Compound, Symmetry, System, Method, Calculated E_g [eV], measured
CsLiGa2S2Cl4, P1, -, HSEsol, 4.78, -
Y₃MgO (yttrium magnesium oxide), Pm-3m, -, r²SCAN, 0.00, -
SrTi2O5, Cmcm, -, TASK, 3.13, -
double perovskite barium indium niobate, -, -, HSE06, 5.12, -
Hf₂N₂Te, P-3m1, -, HSE06, 0.00, -
CsBa₂Pd₂Si₁₅ (cesium barium palladium silicide), F-43m, -, r2SCANh, 0.00, -
Ba₂ZnS₃ (barium zinc sulfide), Pnma, -, G0W0 with spin-orbit coupling, 3.50, "band gap 3.18 eV (powder, optical absorption spectrum)"
La3Au3BiSb3, C2, -, HSE06, 0.85, -
Nb₂VO₄ (niobium vanadium oxide), Cm, -, r2SCAN+U, 1.13, -
Cs₄BaSr₃As₄O₁₂, P3, -, DD-r2SCANH with spin-orbit coupling, 5.75, -
AgZn₃AuO₅ (silver zinc gold oxide), Cm, -, HSE06, 2.35, -
InNbO₂F, P4/mmm, -, r²SCAN, 0.00, -
SrCaNi2H6, Amm2, -, r²SCAN, 0.18, -
Ba₇HfZr₆O₂₁ (barium hafnium zirconium oxide), R-3, -, HSE06, 4.75, -
ZnAl₃ZrN₅ (zinc aluminum zirconium nitride), P2₁, -, DD-RSH-CAM with spin-orbit coupling, 5.14, -
AgZnInF₆ (silver zinc indium fluoride), R3, -, HSE06, 4.11, -
Sr2(O2)F2, C2/m, -, HSE06, 5.01, -
Ag₂CdSnSe₄ (silver cadmium tin selenide), P2/m, -, HSE06, 0.00, -
WTeSe, P-6m2, start: r²SCAN, GW (G₀W₀@r2SCAN), 1.02, -
Si₂TeS₃, P2₁/c, -, HSE06, 2.74, -
Li₄Ca₃O₅ (lithium calcium oxide), R-3m, -, HSE06, 5.69, -
KHg₂AlTe₄ (potassium mercury aluminum telluride), C222₁, -, HSE06, 0.99, -
phosphorus oxynitride, P4₁, -, HSE06, 7.25, -
GeTe₂Se₂S₆O₁₈F₆, P-1, -, HSE06+D3, 2.17, -